MACE-MPA-0 (machine-learned potential) predicts that zinc-blende GaSb (No. 216) ([110], [001] shear strain component = +4.5%) (remark: without LO-TO splitting) has a highest zone-center phonon frequency of 202 cm⁻¹. Measurements on unstrained GaSb (zinc blende, F-43m) find a highest zone-centre phonon of 225.6 cm⁻¹ (Raman scattering).
MACE-MPA-0 (machine-learned potential) gives BiScS2 (No. 15) a formation energy of -1.24 eV per atom.
SevenNet-0 (machine-learned potential) predicts that YLa4Si2O12 (No. 8) has a highest zone-centre vibration of the computed cell of 661.6 cm⁻¹.
r2SCAN gives BaSb2O6 (No. 123) (-1% equibiaxial strain in (001)) a lattice constant a of 3.908 Å, a lattice constant c of 8.131 Å, a density of 6.376 g/cm³, a mean distance to the nearest neighbour of 2.053 Å, a shortest distance from Sb to its first shell of neighbours of 1.890 Å and a longest distance from Sb to its first shell of neighbours of 2.175 Å.
HSE06 gives R-Nb2O5 (C2/m) (+2% uniaxial strain along [010]) a computed smallest direct gap of 4.421 eV. Experiment gives unstrained Nb2O5 (orthorhombic, Pbam) a band gap of 3.5 eV.
LDA predicts that Hg3Cd2STe4 (No. 160) (remark: doubtful: it includes the strain energy of another functional's geometry) has a formation energy of -0.22 eV per atom.
WC gives Pd2VHf2 (No. 139) a density of states within about 0.4 eV of the Fermi level of 0.748 states/eV per atom, a spin polarisation near the Fermi level of -6.41 % and a largest spin moment on one atom of 1.832 μB.
r2SCAN predicts that Ba2Li2SbAs (No. 187) has a density of 4.526 g/cm³, a mean distance to the nearest neighbour of 3.006 Å, a lattice constant a of 4.774 Å, a lattice constant c of 9.022 Å and a mean distance from the Sb site to its 3 nearest neighbours of 2.756 Å.